[r2SCAN] Cs2KAl3Bi3H3 in R3: ω_max(Γ) of the simulation cell = 1615 cm-1, CsAlBiH–KAlBiH mixing energy (P3m1 endmembers as reference) = 4.270 meV atom⁻¹
[r2SCAN] ZrSiC2 in Cm: density = 4.795 g/cc, average nearest-neighbor distance ⟨dNN⟩ = 1.926 Å, unit-cell parameter a = 11.29 Å, b-axis length = 3.257 Å, lattice constant c = 5.506 Å, angle β between the conventional lattice vectors a and c = 101.4 °
[r2SCAN] TlAlPAs in R3m: Debye temperature (elastic) = 282.8 K
[B1WC] YInO3 in P63/mmc: calculated minimum direct band gap = 3.773 eV
[r2SCAN+rVV10] SrIrZnGa in R3m: N(E) within ~0.2 eV of EF = 0.525 states/eV per atom, Fermi velocity averaged over the Fermi surface = 4.608 10⁵ m/s
[r2SCAN] InNiSb in F-43m: single-crystal elastic constant C44 = 32.93 GPa, ν (Hill average) = 0.327, speed of sound (longitudinal, polycrystalline) = 4.223 km s⁻¹, polycrystalline shear wave velocity = 2.141 km s⁻¹, Debye temperature (elastic) = 262.9 K
[MACE-MPA-0 (machine-learned potential)] Heusler HfNi2Al in Fm-3m: volume = 14 Å³ per atom
[PBE0-1/3] Ag2CdSiS4 in Pmn21, +3.6% shear strain between [010] and [100]: calculated energy band gap = 3.6 eV; vs measured: unstrained Ag2CdSiS4 (Pmn21): band gap 2.56 eV (powder, diffuse reflectance)
[AM05] Li2CrOF5 in Cm, on the lattice of Li2MoOF5: calculated energy band gap = 0.9 eV
[HSE06+D3] RhScBr6 in C2: Sc-site bond length averaged over the 6 nearest neighbours = 2.641 Å
[r2SCAN+SOC] InSn in P4/mmm, -2% uniaxial strain along [100]: N(E) within ~0.2 eV of EF = 0.484 states/eV per atom, Fermi velocity averaged over the Fermi surface = 11.69 10⁵ m/s
[rVV10] At2I in C2: K0 = 15 GPa